Computed values

When interstitial Ar in WRh5 (Cmmm) is calculated with DFT-r2SCAN (remark: with the framework broken), the binding energy of one added Ar atom is -11.39 eV.

When a (001) slab of Cl₅ErRb₂ (Pnma, No. 62) is calculated with r2SCAN+rVV10 (remark: 4f levels left out), the ionization potential is 6.7 eV.

We ran r2SCANh on Ag₄₀O₃₂Si₇Sn (Cm, No. 8) and found that its computed band gap with spin-orbit coupling is 1.46 eV, its density is 7.47 g/cm³ and its energy above competing phases is 21 meV/atom.

When calcite-type AlBO3 (R-3c) (start: r²SCAN) is calculated with G₀W₀@r2SCAN, the least direct gap by G0W0 from r2SCAN is 9.61 eV and the excess of the least direct gap over the band gap by G0W0 from r2SCAN is 0.13 eV.

When Ge₃LiSbTe₅ (R3m, No. 160) is calculated with DFT-HSE06, the computed least direct gap is 1.14 eV, the computed band gap with spin-orbit coupling is 0.69 eV, the density is 5.92 g/cm³ and the energy above competing phases is 39 meV/atom.

We ran DFT-HSE06 on Fe₂MgO₆ (P3̄1m, No. 162) and found that its computed least direct gap is 2.06 eV.

We ran r2SCAN+rVV10 on CaSb₂Ti (R3̄m, No. 166) and found that its net moment is 0.0 μB per atom.

When the (11-1) surface of Cd2Zn2Te3Se (C2) is calculated with r2SCAN+rVV10, the semilocal electron affinity is 4.08 eV and the semilocal ionisation energy is 5.48 eV.

When GeMgO₆Te (R3, No. 146) is calculated with a hybrid's calculation of manganese's light (HSE06 ΔSCF on r2SCAN+U's structure, scaled to measurement), the energy of Mn²⁺'s emission is 2.072 eV.

We ran DFT-r2SCAN on Fe₃Sn₇ (Im3̄m, No. 229) and found that its largest atomic moment is 2.57 μB, its magnetisation is 0.00 T, its size of the spin polarisation at Fermi level is 0.00 % and its lead of parallel spins over the best other order is -30 meV per magnetic atom.

When RuSn (P2₁3, No. 198) is calculated with DFT-r2SCAN, the volume is 17 Å³ per atom.

When Nb₈O₃₂Y₇Zr (P1, No. 1) is calculated with r2SCANh (remark: the magnetic order is undecided), the net moment is 0.0 μB per atom.

When AuScW2O8 (P2/c) is calculated with DFT-HSE06, the bulk modulus in HSE06 is 144 GPa, the shear modulus in HSE06 is 31 GPa and the Young's modulus in HSE06 is 87 GPa.

We ran RPA, on RPBE's structures on a (110) slab of CaIn (Pm3̄m, No. 221) (sites: 1) and found that its adsorption energy of H in the RPA is -0.29 eV.

When Hf₁₅N₈Y (Imm2, No. 44) is calculated with DFT-r2SCAN, the computed band gap is 0.0 eV.

When Cu₇In₈NaS₁₆ (I4̄, No. 82) is calculated with r2SCANh, the energy of formation is -0.7 eV per atom.

When AsBaLi (P6̄m2, No. 187) is calculated with r2SCAN+rVV10, the density is 4.53 g/cm³, the energy above competing phases is 44 meV/atom and the cohesive energy is 3.45 eV/atom.

When HfNi₂Sb (P6₃/mmc, No. 194) is calculated with DFT-r2SCAN, the volume is 16 Å³ per atom.

When interstitial H in Ni7PdSi8 (P-1) is calculated with DFT-PBEsol, the binding energy of one added H atom is -0.79 eV, the volume that one added H atom takes up is 3.1 Å³ and the change of the cell's net moment with one H atom added is 0.00 μB.

When Ba₃O₇Ta₂ (I4/mmm, No. 139) is calculated with r2SCAN+rVV10, the bulk modulus is 154 GPa.

When Y4HgS2 (Cmcm) is calculated with DFT-PBEsol, the volume is 24 Å³ per atom.

When the neutral O vacancy (VO) in Ga₂Mn₃O₁₂Si₃ (Ia3̄d, No. 230) is calculated with r2SCAN+U, the change of the net moment by a vacancy is 0.00 μB.

We ran r2SCANh on AlS₂₇Zn₂₆ (F4̄3m, No. 216) and found that its computed band gap is 0.0 eV.

We ran DFT-r2SCAN on cubic O₆Pb₂ScTa and found that its net moment is 0.0 μB per atom.

When a (013) slab of MoTiZr (Imma, No. 74) is calculated with DFT-r2SCAN, the work function is 3.7 eV.

When Sr4Ca11TiO16 (I4/mmm) is calculated with r2SCAN0, the density is 3.96 g/cm³ and the energy above competing phases is 78 meV/atom.

When a (112) slab of Cu₂DyGe₂ (I4/mmm, No. 139) is calculated with DFT-r2SCAN, the work function is 4.4 eV.

We ran DFT-r2SCAN on NbSi (Cmcm) and found that its elongation of the equilibrium shape is 1.22, its flatness of the equilibrium shape is 1.056, its share of the equilibrium shape on its main form of face is 81 %, its mean surface energy of the equilibrium shape is 1.46 J/m², its formation energy of a 5 nm particle is -0.414 eV per atom and its sphericity of the equilibrium shape is 0.86.

When AgCdInS3 (I-42d) is calculated with DFT-HSE06, the computed least direct gap is 1.61 eV.

We ran HSE06+D3 on GaPSZn (Pmm2, No. 25) and found that its energy of formation is -0.6 eV per atom.

When a (101̄2) slab of NiAs-type STi is calculated with DFT-r2SCAN, the work function is 3.6 eV.

When V on In's site in InAl3P4 (P-43m) is calculated with r2SCAN, against HSE06's band edges, the defect's donor level, below the conduction-band bottom is 2.07 eV, the defect's acceptor level, above the valence-band top is 2.07 eV and the defect's deepest level, from the nearer band edge is 0.34 eV.